Crystal, Space group, System, Method, Cell volume per atom [Å^3/atom], measured
Sr3TiRu2O9, Cmmm, +1.5% strain applied along the [100] axis, PBE, 12.4, -
ZnSbBiSe, P4/nmm, at 3 GPa, optB88-vdW, 24.9, -
bcc gold, -, -, MACE-MPA-0 (machine-learned potential), 18.2, "Au (Fm-3m): volume 16.88 Å³/atom (293 K, diffraction)"
B2 TiZn, Pm-3m, -, PBEsol, 14.9, -
LiCrVO5, Pmn21, -, PBE+U, 12.5, -
Li2TaNbO6, R3, -0.8% biaxial strain parallel to (0001), LDA, 10.1, -
BaCuFeAs2, F222, -, PET-OMat-S (machine-learned potential), 21.1, -
zinc-blende mercuric selenide, F-43m, -, PBEsol, 29.0, volume 28.07 Å³/atom (diffraction)
In3GaAs4, P-43m, -0.8% uniaxial strain along [111], PBE, 28.0, -
MgZnSe2, P63mc, 8 GPa, LDA, 21.1, -
Hf2ZrTiO8, Cm, 8 GPa, PET-OMat-S (machine-learned potential), 13.1, -
KNbO3 (potassium niobium oxide), Pm-3m, -1.5% biaxial strain parallel to (110), PBEsol, 12.6, unstrained KNbO3 (P4mm): volume 12.98 Å³/atom (diffraction)
CaAl2, I4/mmm, -, LDA, 20.9, CaAl2 (Fd-3m): volume 21.49 Å³/atom (diffraction)
TaW4GeSi9, I4mm, -, PBE, 14.1, -
In2NP, P3m1, -, PBE, 21.0, -
YScGaN3, C2/m, -, PET-MAD-S 1.6 (machine-learned potential), 12.0, -
stannite copper zinc tin selenide, -, -, SevenNet-0 (machine-learned potential), 23.9, volume 22.93 Å³/atom (diffraction)
wurtzite cadmium(II) oxide, -, +1% biaxial strain parallel to (11-20), PBEsol, 16.4, unstrained CdO (Fm-3m): volume 12.94 Å³/atom (diffraction)
AgCrSeTe, R3m, -1.5% biaxial strain parallel to (0001), PBEsol, 22.0, -
NaCuCl2, R-3m, -, r²SCAN, 18.8, -
W3Mo2N5, Cm, -, PET-OMat-S (machine-learned potential), 10.3, -
GaAl4As5, Imm2, -, MACE-MPA-0 (machine-learned potential), 23.4, -
Na2AuP, Cmcm, +0.5% strain applied along the [001] axis, PBE, 22.2, -
Ir2Pd, I4/mmm, -, PBE, 14.8, -